Simulation summary

At the HSEsol level, Ag1 Cr1 S2 (space group R3m) (under biaxial strain of +2% in the (0001) plane, other dimensions fixed) shows a magnetization M of 0.8 μB per atom. At the PBE+D3(BJ) level, LaBiAl2O6 (space group R32) (+1.5% biaxial strain in the (0001) plane) shows a calculated Eg of 2.6 eV. According to LDA, Pb1 S7 Zn6 (space group R3m) has a hole effective mass (harmonic mean over directions) of 0.549 mₑ. According to PBEsol, Nb3 S8 Ta1 (space group P2/m) ((001) plane strained biaxially by +1.5%) has an electronic DOS in a window of about ±0.4 eV centered on the Fermi energy of 0.565 states/eV per atom, an energy relative to the unstrained structure of 4.528 meV atom⁻¹ and a mean in-plane stress (negative in compression) of 2.559 GPa. At the PBE level, MoAl2 (space group Fm-3m) shows an enthalpy of formation of 0.4 eV/atom. At the r²SCAN+rVV10 level, Ba2TiPbO6 (space group Amm2) (-4.5% uniaxial strain along [100]) shows a hole effective mass (harmonic mean over directions) of 0.808 mₑ, an energy relative to the unstrained structure of 18.52 meV atom⁻¹ and a uniaxial normal stress (compression negative) of -8.823 GPa. At the PBE level, KNaLi2Se2 (space group P4mm) (+2% biaxial strain in the (001) plane, other dimensions held) shows a frequency of the lowest Γ-point optical mode (negative values denote imaginary frequencies) of 66.00 cm⁻¹, a direction-averaged optical dielectric constant of 4.306, a long-wavelength index of refraction (isotropic average) of 2.075 and a Δn (ne − no) of -0.039. At the PBE level, Mn3InC (space group Pm-3m) (on the lattice of Ti3InC) shows a magnetization M of 1.9 μB per atom. At the PET-MAD-S 1.6 (machine-learned potential) level, Ge5 N8 Sn1 (space group Pm) shows an enthalpy of formation of -0.1 eV/atom. According to r2SCAN, Ruddlesden-Popper K3Ni2F7 has a largest single-site spin moment (m_max) of 1.730 μ_B. According to PBE, ScTlSeTe (space group R3m) (on the lattice of ErTlSeTe) has a calculated Eg of 0.6 eV. According to PBE, hexagonal La2O3 (space group P-3m1) (pressure: 3 GPa) (remark: doubtful) has a V/N of 16 Å^3/atom. In experiments on La2O3 (Ia-3) at ambient pressure, the volume is 18.62 Å³/atom (diffraction). According to r2SCAN, Pt1 Se6 Sn1 V1 (space group P3m1) has an electronic DOS in a window of about ±0.2 eV centered on the Fermi energy of 0.333 states/eV per atom, a DOS spin polarization near EF of 74.20 % and a largest single-site spin moment (m_max) of 1.687 μ_B. According to PET-MAD-S 1.6 (machine-learned potential), Ge4 La1 Pt4 Y1 (space group P4mm) has a C44 of 35.76 GPa. According to rVV10, cubic KTaO3 (-4.5% axial strain in the [111] direction) (remark: doubtful: the result may have an error that comes from the set-up or the analysis) has an average electron effective mass of 0.41 mₑ. Experimentally, unstrained KTaO3 (perovskite, Pm-3m) has an electron mass of 0.69 m_e. According to r²SCAN+D3(BJ), Ga3 In5 Se8 (space group P3m1) (+1.2% shear, axes [0001] and [1-100]) has a calculated smallest valence-to-conduction band gap at the same k-point of 0.794 eV.